First-principles data

[r2SCAN+D3] 2-MnP₄ (space group P1̄): cell volume per atom = 14.3 Å³/atom; vs expt.: volume 14.61 Å³/atom (diffraction)
[B3LYP] BaCuTeF (space group P4/nmm): length of lattice vector a = 4.498 Å, lattice parameter c = 9.714 Å; vs expt.: a = 4.43, c = 9.371 Å (cell quoted from ICSD entry 245624)
[r2SCAN] La3LuSe6 (space group Pnnm): cell volume per atom = 27.5 Å³/atom; vs expt.: volume 26.68 Å³/atom (193 K, diffraction)
[rev-vdW-DF2] MAX-phase V₂GeC: cell volume per atom = 11.8 Å³/atom
[B3LYP] zirconium tin sulfide ZrSnS₃ (space group Pnma) (remark: it relaxed far from the starting structure): E_f = -1.30 eV atom⁻¹
[vdW-DF2] A15 V3Sn (space group Pm-3n): E_f = 0.12 eV atom⁻¹; vs expt.: formation enthalpy -66.9 kJ/mol, or -0.173 eV/atom (cubic, 298 K)
[PBE] orthorhombic CaGeO₃ perovskite: elastic stiffness constant C33 = 291 GPa, elastic stiffness constant C44 = 109 GPa, elastic stiffness constant C66 = 128 GPa
[OFR2] 1T-HfTe2 (space group P-3m1): E_f = -0.90 eV atom⁻¹